Simulation summary

compound & space group & case & measured & theory & calculated bandgap [eV] \\
\hline
rock-salt NaF & Fm-3m & at 9 GPa & NaF (rock-salt, Fm-3m) at ambient pressure: band gap 12.0 eV (approximate) & LDA & 7.11 \\
ScPb2NbO6 & Amm2 & - & ScPb2NbO6 (alloy, Pm-3m): band gap 3.2 eV (optical absorption edge) & HSEsol & 3.79 \\
trigonal PbSb$_{2}$O$_{6}$ (lead metaantimonate) & P-31m & +2.4% biaxial strain parallel to (10-10), zero out-of-plane strain & unstrained PbSb2O6 (P-31m): band gap 3.54 eV (powder, UV-vis diffuse reflectance) & HSE06@PBE & 3.25 \\
Ga5N4As & R3m & - & - & LDA & 0.00 \\
tetragonal PbSnHf$_{2}$O$_{6}$ & P4/mmm & under an applied pressure of 3 GPa & - & HSE06@PBE & 3.05 \\
AlN (aluminum nitride) & - & +2.4% [11-20] uniaxial strain, lateral dimensions fixed & unstrained AlN (2H, P63mc): band gap 6.2 eV (direct) & HSE06@PBE & 5.24 \\
trigonal W$_{4}$S$_{3}$Se$_{5}$ & P3m1 & P3m1 ordered phase, 10% dissimilar pairs & - & PBE+D3(BJ) & 0.77 \\
PbSi3CGe3 & R3m & at 3 GPa & - & GFN1-xTB (tight binding) & 0.00 \\
orthorhombic Pb$_{2}$ZrTiO$_{6}$ (PZT 50/50) & Amm2 & +1% uniaxial deformation along [100] & - & PBE0 & 4.00 \\
hexagonal Ta$_{2}$NbWC$_{4}$ & P-6m2 & - & - & PBE & 0.00 \\
Mo$_{2}$S$_{3}$Te & - & free-standing 2D crystal, in-plane ε$_{xx}$ = ε$_{yy}$ = +3% & - & HSE06@PBE & 1.39 \\
hexagonal SnO$_{2}$ (tin dioxide) & P6$_{2}$22 & - & SnO2 (tetragonal, P42/mnm): band gap 3.6 eV & revPBE & 2.14 \\
orthorhombic In$_{4}$AlSb$_{4}$As & Imm2 & - & - & rev-vdW-DF2 & 0.00 \\
MoSe$_{2}$ (molybdenum diselenide) & - & free-standing 2D crystal, in-plane ε$_{xx}$ = ε$_{yy}$ = +3% & - & HSE06 & 1.55 \\
rhombohedral InAlO$_{3}$ & R3 & - & - & HSEsol & 3.82 \\
trigonal Ga$_{2}$TeSe & P-3m1 & -1% isotropic strain within the (0001) plane & GaTe0.5Se0.5 (alloy, monoclinic, C2/m): band gap 1.8 eV (nanostructure, photoluminescence) & HSE06@PBE & 1.07 \\